DFT results

We ran hybrid DFT (HSE06) on a nanosheet of In6Ga2Se6TeS (remark: doubtful) and found that its VBM depth below vacuum is 6.25 eV.
We ran DFT-PBE on the (11-20) surface of GeSi2 (space group P3m1, #156) (7.8-Å-thick slab passivated with hydrogen) and found that its VBM depth below vacuum is 4.64 eV.
When the (001) surface of WTiO4 (space group P2_1/c, #14) (film 9.9 angstroms in thickness) is calculated with DFT-PBE, the VBM depth below vacuum is 4.87 eV.
When a nanosheet of 10H-lead(II) iodide (space group P3m1, #156) (2 ML) is calculated with PBE+D3(BJ), the VBM depth below vacuum is 6.26 eV.
We ran HSE06@PBE on a nanosheet of orthorhombic antimony triselenide (space group Pnma, #62) (1 monolayer) and found that its VBM depth below vacuum is 5.50 eV. In experiments on Sb2Se3 (orthorhombic, Pbnm setting, Pnma), the ionisation energy is 5.13 eV ((100) face, XPS valence band edge and secondary electron cut-off).
When a nanosheet of 3R-gallium(II) selenide (3 ML) is calculated with PBE+D3, the VBM depth below vacuum is 5.31 eV. In experiments on GaSe (P-6m2), the ionisation energy is 5.4 eV (ultraviolet photoemission in ultrahigh vacuum).
When the (110) surface of zinc-blende aluminum nitride (film 9.3 angstroms in thickness) is calculated with PBE+D3, the VBM depth below vacuum is 5.72 eV. In the lab, AlN (P63mc) shows an ionisation energy of 9.5 eV (air-exposed epitaxial film, unchanged after sputter and anneal, synchrotron ARUPS).
When a nanosheet of MgGe3O4 is calculated with DFT (r2SCAN) (remark: doubtful), the VBM depth below vacuum is 5.67 eV.
When a nanosheet of orthorhombic germanium monosulfide (space group Pnma, #62) (4 ML) is calculated with HSE06@PBE, the VBM depth below vacuum is 5.22 eV. When GeS (orthorhombic (GeS-type, Pnma)) is measured, the ionisation energy is 5.7 eV (photoemission).
When a nanosheet of Ga2TeSe (space group P3m1, #156) (2 ML) is calculated with r2SCAN+D3(BJ) (remark: doubtful), the VBM depth below vacuum is 5.04 eV.
We ran DFT (LDA) on the (110) surface of HfSiO4 (space group I41/amd) (7.0 Å film) and found that its VBM depth below vacuum is 8.09 eV.
We ran DFT-PBEsol on the (100) surface of Sc3Al2N5 (space group C2/m) (8.8 Å film) and found that its VBM depth below vacuum is 4.02 eV.
We ran RPBE+D3(BJ) on a nanosheet of BiInSe3 (space group R3m, #160) (2 ML) (remark: doubtful) and found that its VBM depth below vacuum is 5.22 eV.
We ran DFT-PBEsol on the (001) surface of rock-salt silver(I) chloride (film 13.6 angstroms in thickness) and found that its VBM depth below vacuum is 5.31 eV. Measurements on AgCl (Fm-3m) find an ionisation energy of 7.55 eV (UPS).
We ran DFT (r2SCAN) on the (001) surface of orthorhombic barium hydride (film 7.8 angstroms in thickness) and found that its VBM depth below vacuum is 3.86 eV.
When the (11-20) surface of wurtzite beryllia (space group P6_3mc, #186) (film 8.1 angstroms in thickness) is calculated with DFT-PBEsol, the VBM depth below vacuum is 7.37 eV.
We ran WC on the (11-20) surface of In2CS (space group R3m) (11.5 Å film) and found that its VBM depth below vacuum is 4.73 eV.
We ran DFT (r2SCAN) on the (010) surface of calcium magnesium silicide (space group Pnma, #62) (film 8.8 angstroms in thickness) and found that its VBM depth below vacuum is 3.37 eV.
When the (001) surface of CsI3 (space group Pnma) (10.5 Å film) is calculated with DFT-PBE, the VBM depth below vacuum is 6.03 eV.
We ran DFT-PBE on the (0001) surface of hexagonal diamond silicon (9.5-Å-thick slab passivated with hydrogen) and found that its VBM depth below vacuum is 4.64 eV.
We ran DFT-PBE on the (110) surface of zinc-blende cadmium selenide (film 10.7 angstroms in thickness) and found that its VBM depth below vacuum is 5.58 eV. In the lab, CdSe (phase not stated) shows an ionisation energy of 6.62 eV (single crystal, (110) face, 1x1 surface).
We ran AM05 on the (10-10) surface of wurtzite boron phosphide (space group P6_3mc, #186) (film 11.0 angstroms in thickness) and found that its VBM depth below vacuum is 4.90 eV.
When the (10-10) surface of aluminium sulfide (space group R-3c, #167) (film 7.0 angstroms in thickness) is calculated with DFT (LDA), the VBM depth below vacuum is 6.15 eV.
We ran DFT-PBEsol on the (11-20) surface of TiSiC2 (space group P3m1, #156) (film 4.9 angstroms in thickness) and found that its VBM depth below vacuum is 4.31 eV.